Calculated properties

Mg3Zn5O8 (P3m1), P3m1 order with 25% unlike pairs
functional: GGA-PBEsol
V/N: 11.8 Å³/atom

HfWN<sub>2</sub> (P-6m2), -1.5% axial strain in the [1-100] direction
functional: GGA-PBEsol
V/N: 10.8 Å³/atom

Ni2Ag3Cu2Ga (Pmmm), at 9 GPa
functional: GGA-PBE
V/N: 13.3 Å³/atom

CaMoO<sub>3</sub> (Pm-3m), at 20 GPa
functional: PBE+SOC
V/N: 11.3 Å³/atom
experimental value: CaMoO3 (Pnma) at ambient pressure: volume 11.84 Å³/atom (diffraction)